alpha-Ti [P63/mmc] by r2SCAN meta-GGA -> resistivity times mean free path, ρλ (in the basal plane) 13.05 10⁻¹⁶ Ω m², resistivity times mean free path, ρλ (along c) 10.49 10⁻¹⁶ Ω m²
B1 barium telluride, +2% biaxial strain in the (110) plane, other dimensions held by GW (G0W0@PBE) -> computed band gap 2.55 eV
cubic zirconium trialuminide by DFT (PBEsol) -> volume 16.8 Å³ per atom; vs lab value: ZrAl3 (I4/mmm): volume = 17.34 Å³/atom (diffraction)
BaSr2Al3Ge3H3 [R3] by PET-OMAD-S (machine-learned potential) -> volume 19.4 Å³ per atom
rutile germanium dioxide [P4$_{2}$/mnm] by r²SCAN+D3(BJ) -> electron effective mass 0.26 electron masses
TiNbCP [P4/mmm] by DFT (PBE) -> density of states within about 0.2 eV of the Fermi level 0.510 states/eV per atom, mean Fermi velocity 5.838 10⁵ m/s, shear modulus (Hill average) 124.3 GPa, Young's modulus (Hill average) 308.1 GPa, elastic constant C11 373.1 GPa, elastic constant C13 68.82 GPa
half-Heusler HfPdSn by DFT (PBEsol) -> shear modulus (Hill average) 64.06 GPa, Young's modulus (Hill average) 166.5 GPa, elastic constant C11 208.1 GPa, elastic constant C12 103.6 GPa, elastic constant C44 73.42 GPa
ScAlN$_{2}$ [P3m1], +2.4% biaxial strain in the (0001) plane by PBEsol on HSE06 bands+SOC -> electron mobility at 300 K (mean over directions) 251.7 cm²/(V s), electron mobility at 300 K (in the strained plane, on average) 316.3 cm²/(V s), electron mobility at 300 K (normal to the strained plane) 122.4 cm²/(V s), hole mobility at 300 K (mean over directions) 19.85 cm²/(V s), hole mobility at 300 K (in the strained plane, on average) 9.897 cm²/(V s), hole mobility at 300 K (normal to the strained plane) 39.76 cm²/(V s)
NaAg$_{2}$Sb [Fm$\bar{3}$m] by DFT (PBEsol) -> density of states within about 0.2 eV of the Fermi level 0.139 states/eV per atom, elastic constant C11 61.03 GPa, elastic constant C12 61.76 GPa, elastic constant C44 39.98 GPa
matlockite-type CaFCl, at 4 GPa by PET-OMAD-S+D3(BJ) (machine-learned potential) -> mean lattice thermal conductivity at 300 K 6.837 W/(m K), lattice thermal conductivity across the c axis at 300 K 7.725 W/(m K), lattice thermal conductivity along the c axis at 300 K 5.059 W/(m K), mean lattice thermal conductivity at 300 K with a single isotope of each element 7.014 W/(m K)
ZnO [F-43m], -2% uniaxial strain along [001] by PET-MAD-S 1.6+D3(BJ) (machine-learned potential) -> energy relative to the unstrained cell 0.719 meV/atom, uniaxial stress, positive in tension -0.905 GPa
YCdPb [F$\bar{4}$3m] by DFT-LDA -> formation energy -0.24 eV per atom
InBSbP [P3m1] by r2SCAN meta-GGA -> volume 20.6 Å³ per atom
chalcopyrite NaPN$_{2}$ by DFT (PBEsol) -> volume 10.9 Å³ per atom; vs lab value: volume = 10.78 Å³/atom (diffraction)
AlBP2 [P-4m2] by DFT (PBEsol) -> density 2.636 g/cm³, mean distance to the nearest neighbour 2.110 Å, mean distance from B to its 4 nearest neighbours 2.043 Å, mean distance from Al to its 4 nearest neighbours 2.313 Å
wurtzite aluminum nitride [P6$_{3}$mc], at 4.5 GPa by DFT (PBEsol) -> lattice constant a 3.094 Å, lattice constant c 4.948 Å, density 3.318 g/cm³, mean distance to the nearest neighbour 1.879 Å, shortest distance from Al to its first shell of neighbours 1.879 Å, longest distance from Al to its first shell of neighbours 1.891 Å; vs lab value: AlN (P63mc) at ambient pressure: density = 3.255 g/cm³ (ceramic, 98-99.8% purity); AlN (wurtzite, P63mc) at ambient pressure: a = 3.112 Å (300 K)
HfMoN$_{2}$ [P$\bar{6}$m2] by SevenNet-0 (machine-learned potential) -> formation energy -0.97 eV per atom
hexagonal lithium phosphide [P6$_{3}$/mmc] by DFT (PBEsol) -> electron effective mass 0.29 electron masses
Ta$_{3}$HfC$_{4}$ [P4/mmm] by DFT (PBEsol) -> density 14.22 g/cm³, mean distance to the nearest neighbour 2.227 Å, lattice constant a 3.167 Å, lattice constant c 8.960 Å, mean distance from the Hf site to its 6 nearest neighbours 2.249 Å
TiVC$_{2}$ [P4/mmm] by DFT (PBEsol) -> phonon-limited resistivity at 300 K 28.1 μΩ cm
Al2PAs [P3m1], +1.2% biaxial strain in the (11-20) plane by DFT (PBEsol) (remark: doubtful) -> electron effective mass 0.32 electron masses
3C-silicon carbide, at 4 GPa by DFT (PBE) -> Poisson's ratio (Hill average) 0.173, longitudinal speed of sound in a polycrystal 12.22 km/s, transverse speed of sound in a polycrystal 7.684 km/s, elastic Debye temperature 1157 K; vs lab value: SiC (3C, F-43m) at ambient pressure: Debye temperature = 1200 K; SiC (cubic, F-43m) at ambient pressure: longitudinal speed of sound = 11.2 km/s; SiC (phase not stated) at ambient pressure: transverse speed of sound = 7.27 km/s (approximate); SiC (β, F-43m) at ambient pressure: Poisson's ratio = 0.17
beta-lithium aluminide, at 10 GPa by DFT (PBEsol) -> computed band gap 0.00 eV; vs lab value: LiAl (NaTl type, Fd-3m) at ambient pressure: band gap = 0 eV (metallic, no gap)
zinc-blende gallium antimonide [F$\bar{4}$3m], -3.6% biaxial strain in the (001) plane by DFT (PBEsol) -> bulk modulus 63 GPa; vs lab value: unstrained GaSb (zincblende, F-43m): bulk modulus = 56 GPa
CdZn$_{2}$SSe$_{2}$ [I$\bar{4}$m2] by PBE+D4 -> formation energy -0.71 eV per atom
zinc-blende indium phosphide [F$\bar{4}$3m], +1.5% biaxial strain in the (111) plane by DFT (PBE) -> computed smallest direct gap 0.445 eV; vs lab value: unstrained InP (F-43m): band gap = 1.35 eV (300 K)
zinc-blende ZnS [F$\bar{4}$3m], -2% biaxial strain in the (001) plane by MACE-MPA-0 (machine-learned potential) -> volume 19.9 Å³ per atom; vs lab value: unstrained ZnS (F-43m): volume = 20.51 Å³/atom (diffraction)
KO$_{3}$Br [R3m], +2.4% biaxial strain in the (0001) plane by DFT-LDA -> volume 15.5 Å³ per atom; vs lab value: unstrained KO3Br (R3m): volume = 16.95 Å³/atom (diffraction)
GaAlN$_{2}$ [R$\bar{3}$m], +1% biaxial strain in the (11-20) plane by DFT (PBEsol) -> longitudinal speed of sound in a polycrystal 8.890 km/s, transverse speed of sound in a polycrystal 5.394 km/s, elastic Debye temperature 852.9 K
rutile magnesium fluoride, +2% uniaxial strain along [001] by PBE+D3(BJ) -> electron effective mass 0.53 electron masses
SrZn2Sb2 [P-3m1], +3% biaxial strain in the (0001) plane by r2SCAN meta-GGA -> strain normal to the (0001) plane -2.058 %
antiperovskite Ca$_{3}$NSb by DFT (PBE) -> volume 23.0 Å³ per atom; vs lab value: volume = 22.87 Å³/atom (diffraction)